potassium tetrabromopalladate(II) (C2/m) by r²SCAN+rVV10 → ΔH_f -1.29 eV atom⁻¹ [expt.: K2PdBr4 (P4/mmm): formation enthalpy -938.1 kJ/mol (298.15 K, National Bureau of Standards selected thermochemical value)]
portlandite (slaked lime) by an optimally tuned hybrid (PBE-based) → theoretical energy difference ΔE_g between the smallest direct and fundamental band gaps using the optimally tuned (OT) hybrid 0.00 eV, tuned fraction of short-range exact exchange 37.6 %, Wannier function spread (tuning orbital) 1.11 Å²
V3Mo2GaC4 (P63/mmc) by DFT-r2SCAN → ΔH_f -0.33 eV atom⁻¹
ScB3O6 (R3) by DFT-r2SCAN → ΔH_f -2.72 eV atom⁻¹